crystal  symmetry  system  measured  theory  remark  result
CsKMgSe2  P-4m2, No. 115  on the lattice of CsKMgTe2  -  GGA-PBEsol  doubtful  mean electronic relative permittivity 4.575; long-wavelength refractive index (mean over directions) 2.139
CuPt-ordered AlAs2Ga  R3m, No. 160  at 0.5 GPa  -  GGA-PBE  doubtful  mean electronic relative permittivity 12.14
Y3GaN4  P3m1  at 4 GPa  -  GGA-PBE  doubtful  mean electronic relative permittivity 7.217; long-wavelength refractive index (mean over directions) 2.687
rock-salt AgCl  -  -  electronic permittivity = 4 (NaCl type, infrared reflectivity oscillator fit), refractive index = 2.071 (chlorargyrite, at 589 nm)  DFT-LDA  -  mean electronic relative permittivity 5.869; long-wavelength refractive index (mean over directions) 2.423; birefringence (extraordinary less ordinary index) 0.000
Br3ISr2  P-6m2, No. 187  +0.75% biaxial strain in the (10-10) plane  -  DFT-LDA  -  mean electronic relative permittivity 2.847; long-wavelength refractive index (mean over directions) 1.687
GeHfO4  P63mc, No. 186  -  -  GGA-PBEsol  -  mean electronic relative permittivity 2.319; long-wavelength refractive index (mean over directions) 1.523; birefringence (extraordinary less ordinary index) 0.002; lowest optical phonon at the zone centre (negative if imaginary) -27.45 cm⁻¹
ClIIn2  P4/mmm, No. 123  -  -  r2SCAN meta-GGA  doubtful  mean electronic relative permittivity 6.168; long-wavelength refractive index (mean over directions) 2.483
AlN4Sc2Y  Cm, No. 8  -  -  GGA-PBEsol  doubtful  mean electronic relative permittivity 9.824
HfPbO4  Cmmm  -  -  GGA-PBE  doubtful  mean electronic relative permittivity 6.004; long-wavelength refractive index (mean over directions) 2.450
4H-CSi  P63mc, No. 186  -  electronic permittivity = 6.78 (4-layer polytype, along c, fit to measured refractive indices)  r2SCAN meta-GGA  -  mean electronic relative permittivity 6.621
wurtzite BN  -  -  BN (hexagonal layered (hBN), P63/mmc): size of the birefringence = 0.9 (single crystal, at 250 nm, optically negative, imaging spectroscopic ellipsometry); BN (phase not stated): refractive index = 2.117 (at 589 nm, cation coordination 4, mean if anisotropic); BN (zincblende, F-43m): electronic permittivity = 4.46 (300 K)  RPBE  -  mean electronic relative permittivity 4.619; long-wavelength refractive index (mean over directions) 2.149; birefringence (extraordinary less ordinary index) 0.039
wurtzite GaP  P63mc  +1% uniaxial strain along [11-20], other dimensions held  unstrained GaP (F-43m): electronic permittivity = 9.1 (optical dielectric constant); unstrained GaP (zincblende, F-43m): refractive index = 3.452 (about 540-590 nm where possible)  GGA-PBEsol  doubtful  mean electronic relative permittivity 10.43; long-wavelength refractive index (mean over directions) 3.229
ZrSiC2  P63mc  -  -  GGA-PBEsol  doubtful  mean electronic relative permittivity 14.60; long-wavelength refractive index (mean over directions) 3.820
ZnO  P42/mnm  -  ZnO (wurtzite, P63mc): electronic permittivity = 3.75, refractive index = 2.029 (300 K, one of two principal indices)  r2SCAN meta-GGA  doubtful  mean electronic relative permittivity 4.207; long-wavelength refractive index (mean over directions) 2.051
As3PS12Zr2  Pm, No. 6  -  -  GGA-PBE  doubtful  mean electronic relative permittivity 7.031; long-wavelength refractive index (mean over directions) 2.652
SnSSe  P2/m  -  -  PBE+D3(BJ)  doubtful  mean electronic relative permittivity 10.19; long-wavelength refractive index (mean over directions) 3.193